Computed values

We ran hybrid DFT (HSE06) on PbSr4O5 in C2/m and found that its theoretical min. direct gap is 3.935 eV.

When monoclinic ScCuS2O8 in C2/m, monoclinic is calculated with HSE06+BSE, the E_B of the lowest-lying direct exciton is 1.556 eV, the reflectance at 589 nm is 7.097 % and the optical constant n at 589 nm is 1.726.

We ran PET-MAD-S 1.6 (machine-learned potential) on CsY2TlTe4 in P-6m2 and found that its G_VRH is 17.22 GPa, its Young's modulus (Voigt–Reuss–Hill average) is 43.26 GPa, its elastic stiffness constant C11 is 51.65 GPa, its elastic stiffness constant C12 is 16.70 GPa, its elastic stiffness constant C13 is 18.90 GPa and its elastic stiffness constant C33 is 54.21 GPa.

When tetragonal Au2In4Sn in I4mm, tetragonal (uniaxially strained by -1.2% along [001]) is calculated with DFT (r2SCAN), the unit-cell edge length a is 3.318 Å, the c-axis length is 29.60 Å, the ρ_calc is 9.906 g/cm³, the mean NN distance is 3.029 Å, the shortest In–neighbor distance in the first coordination shell is 2.973 Å and the longest In–neighbour distance in the first coordination sphere is 3.711 Å.

When cubic ZrRuMnAl in F-43m, cubic (uniaxially strained by -0.8% along [001]) is calculated with DFT (r2SCAN), the electronic density of states near the Fermi level (within about 0.2 eV) is 0.801 states/eV per atom, the average Fermi velocity is 2.750 10⁵ m/s, the spin polarisation of the electronic states near the Fermi level is -35.52 % and the maximum spin magnetic moment on a single atom is 3.374 μB.

We ran PET-MAD-S 1.6 (machine-learned potential) on trigonal CsCuGeF6 in P312, trigonal and found that its elastic stiffness constant C44 is 12.26 GPa, its Poisson's ratio (Hill) is 0.420, its longitudinal wave velocity of the polycrystalline aggregate is 3.160 km/s, its polycrystalline transverse sound velocity is 1.175 km/s and its Debye temperature (elastic) is 150.3 K.

When CsUCuSe3 in Cmcm is calculated with SOGGA11, the electronic density of states near the Fermi level (within about 0.4 eV) is 0.884 states/eV per atom, the spin polarisation of the electronic states near the Fermi level is 97.12 % and the maximum spin magnetic moment on a single atom is 2.018 μB.

When LaAuGa2Al4 in P4/mmm is calculated with DFT (r2SCAN), the bulk modulus is 90 GPa.

We ran PET-OMat-S (machine-learned potential) on orthorhombic Sc4S3 in Cmmm, orthorhombic and found that its G_VRH is 43.66 GPa, its Young's modulus (Voigt–Reuss–Hill average) is 111.7 GPa, its Poisson's ratio (Hill) is 0.279, its longitudinal wave velocity of the polycrystalline aggregate is 6.469 km/s, its polycrystalline transverse sound velocity is 3.584 km/s and its Debye temperature (elastic) is 443.4 K.

We ran hybrid DFT (HSE06) on Mg4ZnCdS6 in C2 and found that its formation energy is -1.23 eV/atom.

When triclinic C17H15NO4 in P1, triclinic (under 4.5 GPa pressure) is calculated with rVV10 (remark: doubtful: the cell isn't fully relaxed), the volume is 7.9 Å³ per atom. In the lab, C17H15NO4 (P1) at ambient pressure shows a volume of 10.02 Å³/atom (293 K, diffraction).

We ran mBEEF on tetragonal TiRh in P4/mmm, tetragonal (sheared by +3% between the [100] and [001] axes) and found that its theoretical E_g is 0.00 eV. Measurements on unstrained TiRh (phase not stated) find a band gap of 0 eV (a metal, no gap).

We ran r2SCAN+rVV10 on rhombohedral NbMo2C2 in R-3m, rhombohedral and found that its formation energy is -0.33 eV/atom.

When rhombohedral hexalithium uranate in R-3m, rhombohedral (under biaxial strain of +1% in the (0001) plane) is calculated with DFT (PBEsol), the E_strain is 1.260 meV/atom and the direction-averaged in-plane stress σ_ip (positive for tension) is 1.777 GPa.

When HfFe4Ag in F-43m is calculated with PET-OMat-S (machine-learned potential), the G_VRH is 80.41 GPa, the Young's modulus (Voigt–Reuss–Hill average) is 194.5 GPa, the elastic stiffness constant C11 is 204.3 GPa, the elastic stiffness constant C12 is 65.33 GPa, the elastic stiffness constant C44 is 88.65 GPa and the Poisson's ratio (Hill) is 0.210.

When trigonal Zn6STe5 in P3m1, trigonal (under biaxial strain of +1.5% in the (10-10) plane) is calculated with DFT (PBEsol), the E_strain is 3.371 meV/atom and the direction-averaged in-plane stress σ_ip (positive for tension) is 1.428 GPa.